NaInTe2 [I4/mcm, tetragonal] was studied in PET-OMAD-S+D3(BJ) (machine-learned potential), where its volume equals 27.6 Å³/atom. Experimentally, it has a volume of 31.53 Å³/atom (diffraction). Ag3Zn3Si2 [Pmm2, orthorhombic] was studied in GGA-PBE, where its volume equals 16.3 Å³/atom.